DFT results

crystal & symmetry & method & volume [Å³ per atom] & experimental value \\
\hline
Ba6Ag2P & No. 14 & r2SCAN meta-GGA & 48 & - \\
Ca4Se3S & No. 13 & r2SCAN+rVV10 & 25 & - \\
RhCuAuZn & No. 47 & r2SCAN meta-GGA & 14 & - \\
BaPt2Ga2 & No. 129 & r2SCAN meta-GGA & 21 & - \\
Ca3Pd2Ga4 & No. 12 & r2SCAN meta-GGA & 22 & - \\
ScHf2Cu4Si4 & No. 71 & r2SCAN meta-GGA & 15 & - \\
RbTlTe5 & Cm & r2SCAN+rVV10 & 37 & - \\
double perovskite Sr2CaIrO6 & - & r2SCAN meta-GGA & 14 & - \\
Y4As3P & No. 65 & r2SCAN meta-GGA & 24 & - \\
CsPuHCl6 & P1 & r2SCAN+rVV10 & 31 & - \\
HgVSeS & No. 160 & r2SCAN+rVV10 & 21 & - \\
Ag4OF2 & No. 12 & r2SCAN meta-GGA & 14 & - \\
Pt8In2As & P4/mmm & r2SCAN meta-GGA & 16 & - \\
Sc3Ti2Zn3 & Immm & r2SCAN meta-GGA & 18 & - \\
Ca11Re4O24 & I41 & r2SCAN meta-GGA & 13 & volume 12.64 Å³/atom (diffraction) \\
Sr3NiGe2O8 & No. 164 & r2SCAN+U & 13 & - \\
La6Au3N & P21/c & r2SCAN meta-GGA & 29 & - \\
NaLaGa4S8 & Fddd & r2SCAN meta-GGA & 23 & - \\
TaMo4S10 & No. 1 & r2SCAN+rVV10 & 18 & - \\
Sc2AgAu3 & P4mm & r2SCAN meta-GGA & 18 & - \\
Rb2Hf3OF12 & R-3m & r2SCAN meta-GGA & 14 & volume 14.17 Å³/atom (diffraction) \\
CsNpSeS & No. 164 & r2SCAN+rVV10 & 32 & - \\
TiNbInC & No. 187 & r2SCAN meta-GGA & 15 & - \\
copper(II) tantalate (CuTa2O6) & No. 2 & r2SCAN+U & 12 & - \\
Sr2PdCuP2 & No. 187 & r2SCAN meta-GGA & 21 & - \\
ScCrCo2Sb2 & No. 31 & r2SCAN meta-GGA & 18 & - \\
Ti5Mo3 & Pmm2 & r2SCAN meta-GGA & 16 & - \\
SrRh2Sn2 & No. 129 & r2SCAN meta-GGA & 22 & - \\
KBrF4 & I4/mcm & r2SCAN meta-GGA & 18 & volume 17.63 Å³/atom (diffraction) \\
Cd2UWO8 & No. 65 & r2SCAN meta-GGA & 14 & - \\
SrRhPb & C2/m & r2SCAN meta-GGA & 27 & - \\
La2Mg2Co & P4/mmm & r2SCAN meta-GGA & 28 & - \\